First-principles data

LDA predicts that Mg2CdZnO4 in P4/mmm (-3% biaxial strain in the (001) plane) (remark: without LO-TO splitting) has a highest phonon wavenumber at q = 0 (without LO–TO splitting) of 669 cm-1.
SevenNet-l3i5 (machine-learned potential) gives Cu3ZnO4 in Pmm2 (remark: without LO-TO splitting) a highest phonon wavenumber at q = 0 (without LO–TO splitting) of 533 cm-1.
LDA gives Pb2SSe in P4/nmm (+2.25% shear strain between [100] and [001]) (remark: without LO-TO splitting) a highest phonon wavenumber at q = 0 (without LO–TO splitting) of 189 cm-1.
SevenNet-l3i5 (machine-learned potential) predicts that Sm2TiAlO6 in P4/mmm (remark: without LO-TO splitting) has a highest phonon wavenumber at q = 0 (without LO–TO splitting) of 700 cm-1.
PBEsol predicts that L10 NiFe in P4/mmm (-2% biaxial strain in the (001) plane) (remark: without LO-TO splitting) has a highest phonon wavenumber at q = 0 (without LO–TO splitting) of 302 cm-1.
PBE gives Zn3S2Se in P3m1 (-2.4% biaxial strain in the (11-20) plane) (remark: without LO-TO splitting) a highest phonon wavenumber at q = 0 (without LO–TO splitting) of 332 cm-1.
r2SCAN predicts that CaSO4 in F-43m (remark: without LO-TO splitting) has a highest phonon wavenumber at q = 0 (without LO–TO splitting) of 1126 cm-1. As measured, CaSO4 (Cmcm) has a highest zone-centre phonon of 1160 cm⁻¹ (Raman).
GFN1-xTB (tight binding) gives SnSiGe2 in P-4m2 (remark: without LO-TO splitting) a highest phonon wavenumber at q = 0 (without LO–TO splitting) of 331 cm-1.
PET-OMAD-S (machine-learned potential) gives PbSi3C2Ge2 in Cmm2 (remark: without LO-TO splitting) a highest phonon wavenumber at q = 0 (without LO–TO splitting) of 728 cm-1.
PET-OMat-S (machine-learned potential) predicts that Mn3PtNi8 in P4/mmm (remark: without LO-TO splitting) has a highest phonon wavenumber at q = 0 (without LO–TO splitting) of 280 cm-1.
r2SCAN gives ordered Mg0.25Zn0.75O in C2/m (remark: without LO-TO splitting) a highest phonon wavenumber at q = 0 (without LO–TO splitting) of 542 cm-1.
r2SCAN gives wurtzite InAs in P63mc (-3% biaxial strain in the (0001) plane) (remark: without LO-TO splitting) a highest phonon wavenumber at q = 0 (without LO–TO splitting) of 225 cm-1. Measurements on InAs (P63mc) find a highest zone-centre phonon of 217.2 cm⁻¹ (nanostructure, 78 K, Raman scattering).